Simulation summary

In2Ga2S3Se (P3m1) (+1% biaxial strain in the (0001) plane) was studied in PBE+D3(BJ), where its volume equals 24.9 Å³ per atom. LiAlTe2 (R3m) was studied in LAK, where its volume equals 31.0 Å³ per atom. Within PBE+U, NaCdFeF6 (P321) is found to have a volume of 14.2 Å³ per atom. Bi2Te3 (R-3m) (+1% biaxial strain in the (0001) plane) was studied in PBE+D3(BJ), where its volume equals 33.9 Å³ per atom. When unstrained Bi2Te3 (R-3m) is measured, the volume is 33.87 Å³/atom (diffraction). GeSbSe (Pnna) (-1.5% biaxial strain in the (001) plane) was studied in PBE+D3(BJ), where its volume equals 28.4 Å³ per atom. Within GGA-PBEsol, BaSnTi2O6 (P4/mmm) is found to have a volume of 12.3 Å³ per atom. ordered InGa0.5Al0.5O3 (Cm) (+1.5% isotropic strain within the (001) plane) was studied in MACE-MPA-0 (machine-learned potential), where its volume equals 12.2 Å³ per atom. Ba3SnTi2O9 (P4/mmm) (external pressure of 15 GPa) was studied in rigid-ion Morse (force field), where its volume equals 12.2 Å³ per atom.